DFT (r2SCAN) gives CdNiIO6 (space group P-31c) a mean Bader basin volume (Cd) of 14.4 Å³, a mean Bader basin volume (Ni) of 7.4 Å³, a mean Bader basin volume (I) of 8.6 Å³ and a mean Bader basin volume (O) of 12.7 Å³.
DFT (r2SCAN) gives CrIr₂Mo (space group Pmm2) a sizes of spin moments (with spin-orbit coupling, Cr) of 2.52 μB.
DFT (r2SCAN) predicts that SrPt5Ge2 (space group Immm) has an elastic constant (C44) of 47.4 GPa, an elastic constant (C55) of 88.1 GPa and an elastic constant (C66) of 57.2 GPa.
r2SCAN+U gives CoO₆PtSb (space group P4₂nm) a Curie Weiss temperature of -93 K.
GW (G0W0@r2SCAN) gives MgO₁₀P₂Ti₂ (space group P2₁/c) a theoretical band gap of 6.0 eV. In the lab, it shows a band gap of 3.37 eV (powder, diffuse reflectance).
DFT (r2SCAN) predicts that O₄RbScSi (space group P2₁/m) has a quadrupole coupling size (Sc) of 19.1 MHz, a highest NQR line (Sc) of 3.96 MHz, a field gradient Vzz (Si) of -2.40 ×10²¹ V/m² and a field gradient's asymmetry (Si) of 0.84.
DFT (r2SCAN) gives Ca₅Ga₂Ge₅ (space group C2/m) a mean Bader basin volume (Ca) of 14.7 Å³, a mean Bader basin volume (Ga) of 22.8 Å³ and a mean Bader basin volume (Ge) of 33.1 Å³.
r2SCAN+U predicts that Ba₃Co₂O₉Ru (space group Cm) has an elastic constant (C46) of 3.3 GPa.
DFT (r2SCAN) predicts that Co₉LaY₂ (space group R3̄m) has a plasma frequency of 2.83 eV, a rms Fermi velocity of 2.27 ×10⁵ m/s, a resistivity times mean free path of 18.0 ×10⁻¹⁶ Ω m², a lowest plasma frequency of 2.54 eV, a highest plasma frequency of 3.34 eV and a resistivity times mean free path along best axis of 13.7 ×10⁻¹⁶ Ω m².
DFT (r2SCAN) predicts that Cd₃Tb (space group Cmcm) has an elastic constant (C44) of 28.3 GPa, an elastic constant (C55) of 42.7 GPa and an elastic constant (C66) of 24.8 GPa.
DFT (r2SCAN) predicts that Ni3Al7 (space group Im-3m) has a colour CIELAB (L*) of 82, a colour CIELAB (a*) of 1, a colour CIELAB (b*) of 3 and a colour CIELAB (C*) of 3.
r2SCAN+U gives MoNb₉O₂₅ (space group C2) a bulk over shear modulus of 2.40, a longitudinal sound speed of 7.39 km/s, a transverse sound speed of 3.83 km/s, a mean sound speed of 4.28 km/s, a Debye temperature of 532 K and a minimum lattice thermal conductivity of 1.5 W/(m K).